Simulation summary

Q: What does r2SCAN give for Ca3MgCu2 in P4/mmm (+1% biaxial strain in the (100) plane, other dimensions held) (remark: without LO-TO splitting)?
A: The highest phonon wavenumber at q = 0 (without LO–TO splitting) is 201 cm^-1.

Q: What does SOGGA11 give for SnGeTiO$_{6}$ in No. 149 (remark: without LO-TO splitting)?
A: The highest phonon wavenumber at q = 0 (without LO–TO splitting) is 686 cm^-1.

Q: What does r2SCAN give for copper zinc tin sulfide in No. 82 (-4.5% strain applied along the [001] axis) (remark: without LO-TO splitting)?
A: The highest phonon wavenumber at q = 0 (without LO–TO splitting) is 345 cm^-1.
Experiment gives unstrained Cu2ZnSnS4 (I-4) a highest zone-centre phonon of 352 cm⁻¹ (single crystal, polarised Raman scattering).

Task: estimate the r2SCAN result for KNbO3 in P4mm (+2% uniaxial strain along [001], other dimensions held) (remark: without LO-TO splitting).
Answer: highest phonon wavenumber at q = 0 (without LO–TO splitting) 650 cm^-1
In the lab, unstrained KNbO3 (orthorhombic perovskite, Amm2) shows a highest zone-centre phonon of 600 cm⁻¹ (ceramic, 300 K, Raman).

Task: estimate the MACE-MPA-0 (machine-learned potential) result for NiPdAgIn in No. 47 (remark: without LO-TO splitting).
Answer: highest phonon wavenumber at q = 0 (without LO–TO splitting) 180 cm^-1

Q: What does PBEsol give for CsRbK$_{2}$MgAs$_{2}$ in No. 160 (remark: without LO-TO splitting)?
A: The highest phonon wavenumber at q = 0 (without LO–TO splitting) is 403 cm^-1.

Task: estimate the PBEsol result for CsK$_{4}$CuO$_{2}$Se in No. 123 (+1.5% strain applied along the [001] axis) (remark: without LO-TO splitting).
Answer: highest phonon wavenumber at q = 0 (without LO–TO splitting) 618 cm^-1

Task: estimate the PBEsol result for TiPtZnIn in No. 216 (remark: without LO-TO splitting).
Answer: highest phonon wavenumber at q = 0 (without LO–TO splitting) 184 cm^-1

Task: estimate the r2SCAN+rVV10 result for tungsten oxytribromide in No. 12 (+2% strain applied along the [100] axis) (remark: without LO-TO splitting).
Answer: highest phonon wavenumber at q = 0 (without LO–TO splitting) 535 cm^-1

Task: estimate the r2SCAN result for Cu$_{2}$CdSnSe$_{2}$Te$_{2}$ in No. 42 (remark: without LO-TO splitting).
Answer: highest phonon wavenumber at q = 0 (without LO–TO splitting) 208 cm^-1

Task: estimate the r2SCAN result for Rb$_{4}$Au$_{4}$Se$_{2}$TeS in No. 44 (under 4 GPa) (remark: without LO-TO splitting).
Answer: highest phonon wavenumber at q = 0 (without LO–TO splitting) 344 cm^-1

Q: What does PET-OMAD-S (machine-learned potential) give for SrCuAgGeS3Se in P1 (at 2 GPa) (remark: without LO-TO splitting)?
A: The highest phonon wavenumber at q = 0 (without LO–TO splitting) is 390 cm^-1.